First-principles data

[optB88-vdW] monoclinic ScInS3 (space group P21/m): volume = 24.0 Å³/atom
[PBEsol] rhombohedral ordered In0.6Ga0.2Al0.2N (space group R3m): lowest optical phonon at the zone centre (negative if imaginary) = 57.41 cm⁻¹
[PBEsol] trigonal SrCa2F6 (space group P-31m): elastic constant C33 = 49.29 GPa, elastic constant C44 = 34.56 GPa, Poisson's ratio (Hill average) = 0.317, longitudinal speed of sound in a polycrystal = 5.245 km/s, transverse speed of sound in a polycrystal = 2.713 km/s, elastic Debye temperature = 353.9 K
[PBEsol+SOC] trigonal BaIrSiO6 (space group P312): density of states within about 0.2 eV of the Fermi level = 0.461 states/eV per atom, largest spin moment on one atom = 0.525 μB, largest orbital moment on one atom, in size = 0.124 μB
[r2SCAN] InGa2P3 (space group I-4m2), +1.2% biaxial strain in the (001) plane: strain normal to the (001) plane = -1.119 %
[HISS+SOC] LiPd2Sn (space group Fm-3m) (remark: without LO-TO splitting): top optical phonon = 358 cm-1
[v2-sregTM] tetragonal ordered Hg0.5Mg0.5Se0.75Te0.25 (space group P-4m2), +0.8% (100) biaxial strain: theoretical smallest direct gap = 0.464 eV
[MGGAC] hexagonal CsLiS (space group P-6m2): mean electron mass = 0.42 m_e
[vdW-DF2] tetragonal Cu2InBS4 (space group I-4): volume = 19.4 Å³/atom
[rVV10] monoclinic SnZr2S2Se4 (space group C2) (remark: without LO-TO splitting): top optical phonon = 282 cm-1
[r2SCAN] FeSi (space group Pm-3m): lattice constant a = 2.726 Å, density = 6.877 g/cm³, mean distance to the nearest neighbour = 2.361 Å, shortest distance from Si to its first shell of neighbours = 2.361 Å, longest distance from Si to its first shell of neighbours = 2.361 Å; vs measured: FeSi (P213): density = 6.1 g/cm³; FeSi (Pm-3m): a = 2.77 Å (film, X-ray diffraction)
[LDA] tetragonal NiAg3 (space group P4/mmm): resistivity times mean free path, ρλ (in the basal plane) = 9.072 10⁻¹⁶ Ω m², resistivity times mean free path, ρλ (along c) = 10.19 10⁻¹⁶ Ω m²
[LDA] Sc2HfZnN (space group P4/mmm): density of states within about 0.2 eV of the Fermi level = 0.380 states/eV per atom
[PBEsol+D3(BJ)] rhombohedral Li2AgBiBr6 (space group R3), +2% (0001) biaxial strain: theoretical band gap = 2.38 eV
[PET-OMat-S (machine-learned potential)] tetragonal VRh3Ga2 (space group P4/mmm): energy of formation = -0.56 eV/atom
[PBEsol] hexagonal AlB2 (space group P6/mmm): volume = 8.5 Å³/atom